Task: estimate the vdW-DF2 result for Mo2N [I41/amd].
Answer: compression modulus 254 GPa
Experimentally, Mo2N (phase not stated) has a bulk modulus of 301 GPa.

Q: What does r²SCAN+D4 give for Cs2Hg3I8 [Cm]?
A: The lattice parameter a is 7.437 Å, the length of lattice vector b is 22.110 Å, the lattice parameter c is 7.789 Å and the ∠(a, c) is 109.92 °.

Task: estimate the DFT (PBEsol) result for alpha-Fe2O3 [R-3c].
Answer: volume per atom 9.5 Å3/atom
In experiments on it, the volume is 10.06 Å³/atom (diffraction).

Task: estimate the LAK result for B2 ZrCo.
Answer: net spin moment 0.47 μB per atom

Q: What does r²SCANh give for ThCr2Si2-type LaPd2As2?
A: The lattice parameter a is 4.341 Å and the lattice parameter c is 10.324 Å.

Task: estimate the rev-vdW-DF2 result for YbAgGe [P-62m].
Answer: net spin moment 0.00 μB per atom

Task: estimate the DFT-LDA result for lithiophilite (LiMnPO4).
Answer: formation energy from the elements -2.29 eV/atom

Task: estimate the rev-vdW-DF2 result for wolframite InTaO4.
Answer: computed E_gap 3.59 eV

Q: What does BEEF-vdW give for cubic CaTiO3 [Pm-3m]?
A: The volume per atom is 11.8 Å3/atom.
In the lab, CaTiO3 (Pnma) shows a volume of 11.17 Å³/atom (298 K, diffraction).

Task: estimate the revTPSS result for SrAl2O4 [P21].
Answer: formation energy from the elements -3.08 eV/atom
Measurements on it find a formation enthalpy of -2338.9 kJ/mol (α, 298 K).

Q: What does DFT-LDA give for cubic BN?
A: The highest zone-center phonon frequency with LO-TO splitting is 1298 cm^-1 and the LO phonon frequency at Γ is 1298 cm^-1.
Experimentally, it has a zone-centre LO phonon of 161.7 meV (zincblende).

Q: What does RPBE give for Pb4(BO3)2(SO4) [P21/c]?
A: The lattice parameter a is 7.443 Å, the length of lattice vector b is 16.221 Å, the lattice parameter c is 10.088 Å and the ∠(a, c) is 109.80 °.

Task: estimate the PBE0 result for ferruccite (NaBF4) [Cmcm].
Answer: volume per atom 12.3 Å3/atom
As measured, it has a volume of 12.11 Å³/atom (diffraction).

Q: What does DFT (r2SCAN) give for Cr2AlC MAX phase?
A: The Poisson's ratio (polycrystalline average) is 0.186, the C11 is 349 GPa, the C12 is 68.3 GPa, the C13 is 83.5 GPa, the C33 is 346 GPa and the C44 is 129 GPa.
Measurements on it find a Poisson's ratio of 0.2.

Task: estimate the revTPSS result for AlB2-type CrB2.
Answer: formation energy from the elements -0.41 eV/atom
When CrB2 (P6/mmm) is measured, the formation enthalpy is -125.4 kJ/mol (298 K).

Task: estimate the r²SCAN+rVV10 result for rock salt PbSe.
Answer: static dielectric constant ε0 198.0
Experiment gives it a static permittivity of 280 (298 K).